DFT results

Calculations on ZnTe in F-43m (-1.5% biaxial strain in the (001) plane) with GGA-PBE yield a density of 5.517 g/cm³, a mean distance to the nearest neighbour of 2.663 Å, a shortest distance from Zn to its first shell of neighbours of 2.663 Å, a longest distance from Zn to its first shell of neighbours of 2.663 Å and a strain normal to the (001) plane of 1.615 %. When unstrained ZnTe (F-43m) is measured, the density is 5.636 g/cm³ (300 K).
With GGA-PBEsol, we obtain for TiVSi$_{4}$ in No. 38 (+1.2% biaxial strain in the (010) plane) a lattice constant a of 3.595 Å, a lattice constant b of 3.423 Å, a lattice constant c of 13.17 Å, a density of 4.328 g/cm³, a mean distance to the nearest neighbour of 2.476 Å and a shortest distance from Si to its first shell of neighbours of 2.398 Å.
With GGA-PBEsol, we obtain for RuCuAl$_{12}$ in No. 38 (at 10 GPa) a longest distance from Ru to its first shell of neighbours of 2.587 Å and a change in volume of -7.980 %.
With PET-OMAD-S (machine-learned potential), we obtain for Ge$_{3}$C in No. 156 (-1.2% biaxial strain in the (10-10) plane) an energy relative to the unstrained cell of 3.013 meV/atom and a mean in-plane stress, positive in tension of -2.482 GPa.
Calculations on TiVO$_{4}$ in No. 113 (-3% uniaxial strain along [001]) with HSE06 hybrid DFT yield a largest spin moment on one atom of 0.769 μB.
With GGA-PBEsol, we obtain for Ti$_{3}$MoAl$_{8}$ in No. 44 (-3% uniaxial strain along [100]) a density of states within about 0.4 eV of the Fermi level of 0.549 states/eV per atom, an energy relative to the unstrained cell of 5.159 meV/atom and a uniaxial stress, positive in tension of -3.806 GPa.
Calculations on ordered AlP$_{0.375}$As$_{0.625}$ in No. 38 with SCAN yield a hole mass (harmonic mean over directions) of 0.325 m_e.
Calculations on Na4Cl3Br in I4/mmm (+0.75% biaxial strain in the (100) plane) with GGA-PBE (remark: without LO-TO splitting) yield a top optical phonon of 187 cm-1.
With GGA-PBE, we obtain for LaLuO$_{3}$ in No. 156 an energy of formation of -3.43 eV/atom.
Calculations on α-CsCl in No. 221 (+1.5% biaxial strain in the (111) plane, other dimensions held) with GGA-PBEsol yield a static permittivity of 9.3. In the lab, unstrained CsCl (Pm-3m) shows a static permittivity of 7.2.
With SCAN, we obtain for Ba$_{2}$TiZrO$_{6}$ in No. 123 an energy of formation of -3.59 eV/atom.
With GGA-PBE, we obtain for LiAuO in No. 70 (-1.5% uniaxial strain along [100]) a volume of 13.3 Å³/atom.